| Crystal | Symmetry | Case | lab value | Functional | Calculated energy gap [eV] |
|---|---|---|---|---|---|
| InBiS$_2$ | P3m1, no. 156 | - | - | HSE06@PBE | 1.58 |
| MgReSbBi | I4/mmm, no. 139 | pressurized to 2 GPa | - | DFT-PBEsol | 0.00 |
| VSnTe4 | P2/m | - | - | optB86b-vdW | 0.00 |
| AsGaSc$_2$N$_4$ | Pm, no. 6 | - | - | SCAN | 1.47 |
| 3C-SiC | F-43m, no. 216 | - | band gap = 2.3 eV (β, sphalerite, 298 K) | LAK | 2.18 |
| MoRu$_3$ | P6$_3$/mmc, no. 194 | - | - | r2SCAN+D3(BJ) | 0.00 |
| Y$_2$SSe$_2$ | P-6m2, no. 187 | -1% biaxial strain parallel to (0001) | - | DFT-PBEsol | 0.75 |
| wurtzite GaSb | - | ε$_{biax}$ = +1% in the (0001) plane, all other strains zero | GaSb (P63mc): band gap = 0.84 eV (nanostructure, monochromated valence EELS onset) | DFT-PBEsol | 0.00 |
| orthorhombic FeS$_2$ | - | ε = +1.6% along [001], all other strain components zero | - | GW (G0W0 from PBE) | 0.61 |
| VMoS$_2$Te$_2$ | P3m1, no. 156 | - | - | DFT (LDA) | 0.00 |
| MgZn$_2$Te$_3$ | P3m1, no. 156 | - | - | DFT (r2SCAN) | 1.98 |
| CoPt3Si4 | I4mm | - | - | DFT-PBE | 0.00 |
| vacancy-ordered double perovskite Rb$_2$SnCl$_6$ | - | ε_[110] = +1.5%, uniaxial | unstrained Rb2SnCl6 (Fm-3m): optical gap = 4.42 eV (powder, diffuse reflectance) | DFT (r2SCAN) | 3.04 |
| LiNbBr3 | P63/mmc | - | - | DFT (r2SCAN) | 0.00 |
| Zn$_5$Ge$_3$O$_8$ | Cm, no. 8 | keeping the Sn$_5$Ge$_3$O$_8$ lattice | - | HSE03 | 0.00 |
| In$_5$Bi$_3$ | I4/mcm, no. 140 | ε = -3% along [110], all other strain components zero | unstrained In5Bi3 (I4/mcm): band gap = 0 eV (a metal, no gap) | optB88-vdW | 0.00 |